Crystal & Symmetry & System & Theory & Remark & Result & measured \\
\hline
gamma′-trinickel aluminide & - & - & DFT-HSE06 & - & magnetic moment 0.30 μB/atom & saturation moment per atom 0.0575 μB (L12) \\
FeGa5La & P4/mmm & - & DFT-HSE06 & not the ground state; doubtful & calculated band gap 0.00 eV & - \\
wurtzite zinc sulfide & P63mc & +1.5% biaxial strain parallel to (11-20) & Stillinger-Weber (force field) & without LO-TO splitting & highest zone-center phonon 468 cm-1 & unstrained ZnS (F-43m): highest zone-centre phonon 277 cm⁻¹ (Raman scattering at room temperature) \\
NbPt4Se8Te2 & P3m1 & - & HSE06+D3(BJ) & - & calculated band gap 0.00 eV & - \\
C22H12S4 & P-1 & - & rVV10 & doubtful: the cell isn't fully relaxed & hole mass (harmonic mean over directions) 3.829 m_e & - \\
NbSi4Ti & C2/m & +3% biaxial strain parallel to (001) & MACE-MPA-0 (machine-learned potential) & - & energy relative to the unstrained cell 19.50 meV/atom; mean in-plane stress, positive in tension 6.956 GPa & - \\
Hg3Se5Zn2 & Cm & - & DFT-HSE06 & - & lattice constant a 14.03 Å; lattice constant b 4.219 Å; lattice constant c 10.37 Å; density 6.991 g/cm³; mean distance to the nearest neighbour 2.531 Å; β of the conventional cell 119.3 ° & - \\
Ca4AgSnN2 & Amm2 & +2.4% uniaxial strain along [001] & DFT-PBEsol & - & volume 20.9 Å³/atom & - \\
WC-type ruthenium monoboride & - & - & DFT-r2SCAN & - & volume 10.1 Å³/atom & - \\
Sc2MnNi3 & Cmmm & +0.8% uniaxial strain along [001] & DFT-PBEsol & - & magnetic moment 0.66 μB/atom & - \\
AlCdGaSe3Te & P1 & - & DFT-PBEsol & - & bulk modulus 35 GPa & - \\
CrMoN4V2 & P-6m2 & - & DFT (LDA) & - & calculated band gap 0.00 eV & - \\
Ti4CoNi3Ge4 & I-42m & - & DFT-PBEsol & - & formation energy -0.68 eV/atom & - \\
InPd6Te & P4/mmm & - & DFT-r2SCAN & - & volume 16.3 Å³/atom & - \\
AgCsF6 & R-3 & - & DFT-PBEsol & - & volume 17.7 Å³/atom & - \\
super-tetragonal bismuth ferrite & - & +2.4% strain along the [110] axis, no transverse cell relaxation & B3PW91 & - & magnetic moment 0.00 μB/atom & BiFeO3 (perovskite): saturation moment per atom 0.01 μB (in a saturating field, 5 K, weak ferromagnetism of canted antiferromagnet, epitaxial film, SQUID magnetometry) \\